Simulation summary

ScVCr2O6 (R3, #146), Mg substitutional on Cr (Mg_Cr) (site 1 of 2), site fraction 1/8 by r2SCAN meta-GGA => lattice constant a 5.074 Å, unit-cell parameter c 13.75 Å, average nearest-neighbor distance at the 6-coordinate dopant site 2.066 Å, ΔV/V (per-atom volumes) 0.151 %
VW2MoSi8 (P4/mmm) by r2SCAN meta-GGA => lattice constant a 3.185 Å, unit-cell parameter c 15.59 Å
UO2F2, H substitutional on F (H_F) in a sheet, site fraction 1/14 by DFT (PBEsol) => lattice constant a 4.176 Å, vertical distance between the top and bottom atoms 3.511 Å, average nearest-neighbor distance at the 6-coordinate dopant site 2.358 Å, relative change in area per atom -0.713 %
Y8CuAs3Te4 (R-3m, #166), Se substitutional on Te (Se_Te) (site 1 of 2), site fraction 1/8 by r2SCAN meta-GGA => lattice constant a 8.390 Å, unit-cell parameter c 20.94 Å, average nearest-neighbor distance at the 6-coordinate dopant site 3.047 Å, ΔV/V (per-atom volumes) -1.204 %
Sr6SeTe5 (C2/m, #12) by HSE06 hybrid DFT => lattice constant a 8.119 Å, cell length b 14.06 Å, unit-cell parameter c 8.114 Å, theoretical density 4.728 g/cm^3, mean nearest-neighbour (NN) spacing 3.259 Å, conventional-cell β 109.5 degrees
orthorhombic V2O5 (Pmmn, #59), As substitutional on vanadium (As_V), site fraction 1/8 by r2SCAN meta-GGA => lattice constant a 3.515 Å, cell length b 11.53 Å, average nearest-neighbor distance at the 5-coordinate dopant site 1.798 Å
ZrV2O7 (Pa-3), Lu substituting for Zr, 1 in 4 by r2SCAN meta-GGA => lattice constant a 8.972 Å, average nearest-neighbor distance at the 6-coordinate dopant site 2.186 Å, ΔV/V (per-atom volumes) 1.982 %
Au4GaSnSb2 (I4/mmm, #139) by r2SCAN meta-GGA => lattice constant a 5.635 Å, unit-cell parameter c 11.23 Å, theoretical density 11.36 g/cm^3, mean nearest-neighbour (NN) spacing 2.755 Å, shortest interatomic distance 2.662 Å
La3In4Ge (I4/mcm, #140), Sn substitutional on In (Sn_In), site fraction 1/16 by r2SCAN meta-GGA => lattice constant a 8.689 Å, unit-cell parameter c 12.14 Å, ΔV/V (per-atom volumes) -0.069 %
TlSbSe2 (P1, #1), S substitutional on Se (S_Se) (site 1 of 8), site fraction 1/16 by DFT (PBEsol) => lattice constant a 4.078 Å, cell length b 8.980 Å, unit-cell parameter c 12.48 Å, mean nearest-neighbor distance dNN of the dopant site 2.469 Å, ΔV/V (per-atom volumes) -0.458 %
Sn4SSe2Te (P4/mmm, #123) by r2SCAN meta-GGA => lattice constant a 4.304 Å, unit-cell parameter c 12.09 Å, theoretical density 5.877 g/cm^3, mean nearest-neighbour (NN) spacing 2.954 Å, mean separation ⟨d⟩ between tin and its 6 closest neighbors 3.037 Å
chalcopyrite CuGaS2 (I-42d), Be substituting for Cu, 1 in 8 by r2SCAN meta-GGA => lattice constant a 5.327 Å, unit-cell parameter c 10.46 Å, average nearest-neighbor distance at the 4-coordinate dopant site 2.122 Å, ΔV/V (per-atom volumes) -0.237 %
PtAu3 (Pmmm, #47) by r2SCAN meta-GGA => lattice constant a 2.910 Å, cell length b 3.975 Å, unit-cell parameter c 5.846 Å
Sc3Ni7P4 (C2/m) by r2SCAN meta-GGA => lattice constant a 13.90 Å, cell length b 3.651 Å, unit-cell parameter c 8.548 Å
chalcopyrite ZnSnAs2, Au substitutional on Sn (Au_Sn), 25% Au doping by r2SCAN meta-GGA => lattice constant a 5.812 Å, unit-cell parameter c 11.69 Å, average nearest-neighbor distance at the 4-coordinate dopant site 2.523 Å, ΔV/V (per-atom volumes) -2.451 %
RuPd7 (Fm-3m, #225), Mo substitutional on Ru (Mo_Ru), site fraction 1/4 by DFT (PBEsol) => lattice constant a 7.731 Å, average nearest-neighbor distance at the 12-coordinate dopant site 2.719 Å, ΔV/V (per-atom volumes) 0.451 %
Hf3Zr3Co4Si6 (Amm2, #38), Fe substitutional on Co (Fe_Co) (site 2 of 2), site fraction 1/12 by r2SCAN meta-GGA => lattice constant a 12.81 Å, cell length b 3.817 Å, unit-cell parameter c 9.956 Å, average nearest-neighbor distance at the 4-coordinate dopant site 2.314 Å, ΔV/V (per-atom volumes) 0.061 %
Au2CuSn (R3m), Li substituting for Au (10-fold site), 1 in 16 by r2SCAN meta-GGA => lattice constant a 4.359 Å, unit-cell parameter c 13.65 Å, average nearest-neighbor distance at the 10-coordinate dopant site 2.850 Å, ΔV/V (per-atom volumes) -1.109 %
In2GaP2As (P-3m1, #164) by DFT (PBEsol) => lattice constant a 3.804 Å, unit-cell parameter c 9.451 Å
Ti10Ga6N (P-31m, #162) by r2SCAN meta-GGA => lattice constant a 7.563 Å, unit-cell parameter c 5.259 Å
Ti8C4N3O (R-3m, #166), Cl substitutional on C (Cl_C) (site 1 of 2), site fraction 1/8 by r2SCAN meta-GGA => lattice constant a 6.116 Å, unit-cell parameter c 14.99 Å, average nearest-neighbor distance at the 6-coordinate dopant site 2.332 Å, ΔV/V (per-atom volumes) 2.901 %
AuCu3-type PuAl3 by DFT (PBEsol) (remark: not the ground state) => lattice constant a 4.224 Å; vs experimental value: a = 4.262 Å (Cu3Au type)
alpha-Sr2CrO4 (I4/mmm, #139) by r2SCAN meta-GGA => lattice constant a 3.773 Å, unit-cell parameter c 12.64 Å, theoretical density 5.374 g/cm^3, mean nearest-neighbour (NN) spacing 2.087 Å, mean separation ⟨d⟩ between chromium and its 6 closest neighbors 1.918 Å; vs experimental value: a = 3.819, c = 12.505 Å (powder XRD)
Cu4As (I4/m, #87) by DFT (PBEsol) => lattice constant a 5.797 Å, unit-cell parameter c 3.661 Å, theoretical density 8.882 g/cm^3, mean nearest-neighbour (NN) spacing 2.540 Å, shortest interatomic distance 2.536 Å
CrB-type MnB, C substitutional on B (C_B), 12.5% C doping by DFT (PBEsol) => lattice constant a 2.931 Å, cell length b 7.463 Å, unit-cell parameter c 2.918 Å, average nearest-neighbor distance at the 2-coordinate dopant site 1.760 Å, ΔV/V (per-atom volumes) -0.918 %
Ti3SiO8 (P2/m, #10) by r2SCAN meta-GGA => lattice constant a 4.491 Å, cell length b 2.882 Å, unit-cell parameter c 9.041 Å
In4GaAl2P7 (Imm2), S substituting for P (site 3 of 7), 1 in 14 by r2SCAN meta-GGA => lattice constant a 4.077 Å, cell length b 4.038 Å, unit-cell parameter c 39.93 Å, average nearest-neighbor distance at the 4-coordinate dopant site 2.540 Å, ΔV/V (per-atom volumes) 0.555 %
Ca5As3 (P63/mcm, #193), Si substitutional on As (Si_As), 16.7% Si doping by r2SCAN meta-GGA => lattice constant a 8.568 Å, unit-cell parameter c 6.737 Å, average nearest-neighbor distance at the 7-coordinate dopant site 3.049 Å, ΔV/V (per-atom volumes) 0.723 %
RbK2I3 (P-3m1, #164) by r2SCAN meta-GGA => lattice constant a 5.084 Å, unit-cell parameter c 12.48 Å
Y2H2BrI3 (P3m1, #156) by r2SCAN+D3(BJ) => lattice constant a 3.946 Å, unit-cell parameter c 15.11 Å
CsHS2O7 (P-1), N substituting for O (site 7 of 7), 1 in 28 by HSE06 hybrid DFT => lattice constant a 5.465 Å, cell length b 8.111 Å, unit-cell parameter c 9.233 Å, average nearest-neighbor distance at the 2-coordinate dopant site 1.664 Å, ΔV/V (per-atom volumes) 0.998 %
stannite Cu2ZnGeSe4 by r2SCAN meta-GGA => lattice constant a 5.583 Å, unit-cell parameter c 11.18 Å; vs experimental value: a = 5.606 Å (reported as stannite, Cu/Zn disorder likely, X-ray diffraction)